Calculated properties

| compound | symmetry | system | method | calculated E_g (direct) [eV] | experiment |
|---|---|---|---|---|---|
| O8SiTi3 | C2/m | biaxial ε_∥ = -0.8%, (001) plane | GGA-PBE | 1.534 | - |
| ScInN2 | P3m1 | - | LDA | 1.343 | - |
| O6Pb2SnTi | P4/mmm | at 4 GPa | GGA-PBE | 1.819 | - |
| α-GaN | - | - | PBE0@PBE | 3.859 | band gap = 3.5 eV (wurtzite) |